First-principles data

Calculations on NaAlSe2 (space group P-3m1) with r²SCAN yield an elastic modulus C$_{13}$ of 18.81 GPa, an elastic modulus C$_{33}$ of 93.70 GPa, an elastic modulus C$_{44}$ of 24.95 GPa, a Poisson's ratio (Voigt–Reuss–Hill average) of 0.244, a polycrystalline longitudinal sound velocity of 4.844 km s⁻¹ and an aggregate shear-wave velocity V$_S$ of 2.820 km s⁻¹.

Calculations on CoPd6Al (space group P4/mmm) with PET-OMat-S (machine-learned potential) (remark: not the ground state) yield an elastic modulus C$_{44}$ of 83.65 GPa, a maximum zone-centre phonon frequency ω$_{max}$ of the modelled cell of 221.0 cm⁻¹, a Poisson's ratio (Voigt–Reuss–Hill average) of 0.347, a polycrystalline longitudinal sound velocity of 4.743 km s⁻¹, an aggregate shear-wave velocity V$_S$ of 2.296 km s⁻¹ and a Debye temperature from elastic wave velocities of 314.0 K.

Calculations on Cu2TeBr6 (space group R-3) with TM (remark: doubtful) yield a directionally averaged hole effective mass (harmonic mean) of 2.287 m0.

Calculations on C$_{13}$H$_6$F$_4$O$_4$Se (space group P2$_1$2$_1$2$_1$, no. 19) with r2SCAN+D3(BJ) yield an enthalpy of formation of -0.49 eV per atom.

With SCAN, we obtain for CuRh2S4 (space group Fd-3m) (on the lattice of CuRh2Se4) an average DOS within approximately ±0.4 eV of the Fermi level of 0.632 states/eV per atom.

Calculations on FeGaO4 (space group I41md) (+1.6% biaxial strain in the (001) plane, other dimensions held) with GGA-PBEsol yield an average DOS within approximately ±0.4 eV of the Fermi level of 0.344 states/eV per atom, a maximum atom-resolved spin moment of 2.032 μ_B, a strain energy per atom of 6.380 meV per atom and a ⟨σ$_∥$⟩ (tension positive) of 6.421 GPa.

With HSE, we obtain for ordered Mg$_{0.25}$Hg$_{0.5}$Zn$_{0.25}$Te (space group P-4m2, no. 115) (-1% uniaxial strain along [001]) an electron effective mass m* of 0.08 m0.

With GGA-PBEsol, we obtain for LiZrPd$_2$ (space group P6$_3$/mmc, no. 194) a bulk elastic modulus of 125 GPa.

With GGA-PBEsol, we obtain for Ti2Mo5 (space group C2/m) an enthalpy of formation of -0.15 eV per atom.

With BLYP, we obtain for B2 plutonium monotelluride a cell volume per atom of 30.6 Å^3/atom. In experiments on PuTe (Fm-3m), the volume is 29.09 Å³/atom (diffraction).

Calculations on SrMgCdSi$_2$ (space group P4$_2$/mmc, no. 131) with r²SCAN yield an elastic modulus C$_{33}$ of 106.4 GPa, an elastic modulus C$_{44}$ of 38.46 GPa, a Poisson's ratio (Voigt–Reuss–Hill average) of 0.238, a polycrystalline longitudinal sound velocity of 5.099 km s⁻¹, an aggregate shear-wave velocity V$_S$ of 2.991 km s⁻¹ and a Debye temperature from elastic wave velocities of 350.2 K.

Calculations on B2 CoGa (+3.6% uniaxial strain along [001], other dimensions held) with HISS yield an average DOS within approximately ±0.2 eV of the Fermi level of 0.304 states/eV per atom and a mean magnitude of the group velocity on the Fermi surface of 3.151 10⁵ m/s.

Calculations on Mg$_2$SnSe$_4$ (space group I-42m, no. 121) with GGA-PBEsol yield a directionally averaged hole effective mass (harmonic mean) of 0.526 m0, a polycrystalline shear modulus in the Voigt-Reuss-Hill approximation of 10.83 GPa, a Hill Young's modulus E$_H$ of 28.31 GPa, an elastic modulus C$_{11}$ of 32.59 GPa and an elastic modulus C$_{12}$ of 15.09 GPa.

With r²SCAN, we obtain for Pd$_8$Li (space group I4/mmm, no. 139) an elastic modulus C$_{33}$ of 202.6 GPa, an elastic modulus C$_{44}$ of 78.78 GPa, a Poisson's ratio (Voigt–Reuss–Hill average) of 0.350, a polycrystalline longitudinal sound velocity of 4.644 km s⁻¹, an aggregate shear-wave velocity V$_S$ of 2.232 km s⁻¹ and a Debye temperature from elastic wave velocities of 305.6 K.

With SOGGA, we obtain for FeAu$_9$Cu$_2$ (space group P4/mmm, no. 123) (on the lattice of FePt9Cu2) an average DOS within approximately ±0.4 eV of the Fermi level of 0.533 states/eV per atom, an electron spin polarization in an energy window around E$_F$ of -55.82 % and a maximum atom-resolved spin moment of 2.903 μ_B.

Calculations on Ba$_6$Bi$_3$N$_2$ (space group I4/mmm, no. 139) (+2% uniaxial strain along [110]) with r²SCAN yield an average DOS within approximately ±0.4 eV of the Fermi level of 1.190 states/eV per atom, a strain energy per atom of 2.074 meV per atom and a uniaxial stress σ (positive in tension) of 0.745 GPa.

With rev-vdW-DF2, we obtain for gamma-SeO2 (space group Pmc21) (-3% biaxial strain in the (001) plane, other dimensions held) a theoretical bandgap energy of 3.54 eV.

Calculations on SrBiFeNbO$_6$ (space group R3, no. 146) (-0.75% biaxial strain in the (0001) plane) with HSE yield a cell volume per atom of 13.2 Å^3/atom.

Calculations on Sr2ZrPdO6 (space group P4/mmm) (P4/mmm order with 33% unlike pairs) with GGA-PBEsol yield an average DOS within approximately ±0.4 eV of the Fermi level of 0.610 states/eV per atom and a relative energy E$_{rel}$ (reference: Fm-3m ordering) of 81.89 meV per atom.

Calculations on Pd$_4$Cu$_5$ (space group C2/m, no. 12) with r²SCAN yield a crystal density of 10.41 g/cc, an average nearest-neighbor distance ⟨d$_{NN}$⟩ of 2.610 Å, a unit-cell parameter a of 8.386 Å, a length of lattice vector b of 3.724 Å, a lattice constant c of 7.997 Å and a β (conventional cell) of 108.2 °.

With WC, we obtain for Ti$_3$VO$_8$ (space group Immm, no. 71) (+1.5% biaxial strain in the (100) plane) a total magnetic moment per atom of 0.08 μB per atom.

With r2SCAN+D4, we obtain for silicon disulfide (space group P6$_3$/mmc, no. 194) a cell volume per atom of 18.3 Å^3/atom. When SiS2 (I-42d) is measured, the volume is 21.34 Å³/atom (diffraction).

With HSE, we obtain for Be$_3$CdHg$_3$S$_7$ (space group R3m, no. 160) (+1% uniaxial strain along [0001]) a theoretical smallest direct gap of 1.111 eV.

With SCAN, we obtain for NiPd$_3$InBi (space group P3m1, no. 156) (remark: doubtful: it includes the strain energy of another functional's geometry) an enthalpy of formation of -0.15 eV per atom.